Q: What does MS-B86bl give for Cu$_{3}$AsS$_{4}$ in No. 215 (+1% strain applied along the [001] axis)?
A: The atomic volume is 19 Å³/atom.
When unstrained Cu3AsS4 (Pmn21) is measured, the volume is 18.27 Å³/atom (diffraction).

Q: What does HSE06 give for cesium manganese bromide in No. 221?
A: The max. atomic spin moment m$_{s}$ is 4.551 Bohr magnetons.
Experiment gives CsMnBr3 (CsNiCl3 type, P63/mmc) an ordered moment of 3.5 μB (for Mn, 4.5 K).

Task: estimate the MS0 result for Zr5Ru4Co in P4/mmm (at 9 GPa) (remark: doubtful).
Answer: density of electronic states g(E) within roughly 0.2 eV on either side of the Fermi level 0.373 states/eV per atom

Task: estimate the HSE06 result for CuMoO4 in Cmcm (+2.4% uniaxial strain along [100], other dimensions held).
Answer: magnetic moment 0.2 μB/atom

Q: What does SCAN0 give for β-GaSe in P63/mmc?
A: The theoretical minimum direct band gap is 2.793 eV.
Measurements on GaSe (P63/mmc) find a smallest direct gap of 1.97 eV (powder, diffuse reflectance).

Q: What does r2SCAN+rVV10 give for MoNbSeTe$_{3}$ in No. 156 (at the lattice parameters of MoVSeTe$_{3}$)?
A: The magnetic moment is 0.1 μB/atom.

Task: estimate the OFR2 result for Mn$_{2}$CoSn in No. 216 (under an applied pressure of 20 GPa) (remark: doubtful).
Answer: atomic volume 12 Å³/atom

Q: What does r2SCAN give for Ni$_{2}$RhAl$_{3}$ in No. 156?
A: The calculated density is 6.377 g/cm³, the average nearest-neighbor distance ⟨d$_{NN}$⟩ is 2.459 angstrom, the length of lattice vector a is 2.740 angstrom, the c lattice constant is 12.06 angstrom and the average distance from the Rh site to its 12 nearest neighbors is 2.664 angstrom.

Task: estimate the HSE06+D3(BJ) result for WNb$_{2}$S$_{3}$Se$_{3}$ in No. 156.
Answer: theoretical band gap E$_{g}$ 0.0 eV

Task: estimate the PBEsol result for BaHfAs$_{2}$O$_{8}$ in No. 12 (remark: doubtful: two programs disagree under PBEsol).
Answer: CBM effective mass 0.50 mₑ

Task: estimate the SevenNet-0 (machine-learned potential) result for Sr$_{5}$Bi$_{2}$OSe in No. 123.
Answer: arithmetic mean of the Voigt and Reuss shear moduli 8.64 GPa, Young's modulus (Voigt–Reuss–Hill average) 23.99 GPa, single-crystal elastic constant C11 71.31 GPa, single-crystal elastic constant C12 26.90 GPa, single-crystal elastic constant C13 18.66 GPa and single-crystal elastic constant C33 55.42 GPa

Q: What does PET-OMAD-S (machine-learned potential) give for Sr$_{8}$CuN$_{4}$ in No. 166?
A: The wavenumber of the lowest-lying optical phonon at the Brillouin zone centre (negative if imaginary) is 61.25 cm-1.

Task: estimate the PET-OMat-S (machine-learned potential) result for Ru$_{3}$Cu$_{2}$Al$_{5}$ in No. 10.
Answer: arithmetic mean of the Voigt and Reuss shear moduli 90.54 GPa, Young's modulus (Voigt–Reuss–Hill average) 228.9 GPa, Hill-averaged Poisson ratio 0.264, isotropic aggregate V$_{P}$ 6.354 km s⁻¹, v$_{t}$ (polycrystal) 3.598 km s⁻¹ and Debye characteristic temperature from elastic data 501.3 K

Q: What does HSE12s+SOC give for Hg$_{2}$Zn$_{5}$S$_{7}$ in No. 119?
A: The CBM effective mass is 0.21 mₑ.

Task: estimate the r2SCAN result for CoNi$_{3}$SiGe in No. 156.
Answer: theoretical band gap E$_{g}$ 0.0 eV

Task: estimate the r2SCAN result for Ge$_{7}$Si$_{6}$C in No. 160 (under an applied pressure of 4 GPa).
Answer: (V − V$_{0}$)/V$_{0}$ -4.077 %

Task: estimate the DD-r2SCANH result for NaCuSe in No. 67 (under biaxial strain of +2% in the (001) plane, other dimensions fixed).
Answer: theoretical minimum direct band gap 3.852 eV and median of the optical transition energies 6.670 eV

Q: What does PET-MAD-S 1.6 (machine-learned potential) give for Sc2HfZr3Al6 in Imm2 (Imm2 order with 67% unlike pairs)?
A: The atomic volume is 19 Å³/atom.

Q: What does MACE-MPA-0 (machine-learned potential) give for SrBaO$_{4}$ in No. 12 (remark: without LO-TO splitting)?
A: The maximum zone-center phonon frequency (no LO-TO splitting) is 900 cm-1.

Task: estimate the LDA result for TaRhAu in No. 107 (-3.6% (001) biaxial strain).
Answer: theoretical band gap E$_{g}$ 0.0 eV

Task: estimate the r2SCAN result for HgMgS$_{2}$ in No. 160.
Answer: atomic volume 24 Å³/atom

Task: estimate the r2SCAN+D3(BJ) result for C$_{28}$H$_{14}$I$_{2}$N$_{4}$ in No. 2.
Answer: enthalpy of formation 0.1 eV/atom

Q: What does PBEsol+SOC give for YAlPAs in No. 8 (remark: doubtful: the gap is so narrow that the bands may be crossed or inverted)?
A: The theoretical band gap E$_{g}$ is 0.1 eV.

Q: What does HSE06 give for Ba$_{6}$SSe$_{3}$Te$_{2}$ in No. 12?
A: The atomic volume is 38 Å³/atom.